DFT results

## NbCrP (space group Pnma, No. 62)
PBE results
lattice constant a: 6.267 Å
lattice constant b: 3.534 Å
lattice constant c: 7.384 Å
measured: a = 6.228, b = 3.526, c = 7.378 Å (orthorhombic TiNiSi-type, single crystal, 300 K, Pnma setting, single-crystal x-ray diffraction, on the paper's own axes)

## ordered W0.25Mo0.75Se2 (space group Pmm2, No. 25), neutral tungsten interstitial, 24-atom cell, from the pure elements
MACE-MPA-0 (machine-learned potential) results
remark: doubtful: it includes the strain energy of another functional's geometry
defect formation energy: 2.96 eV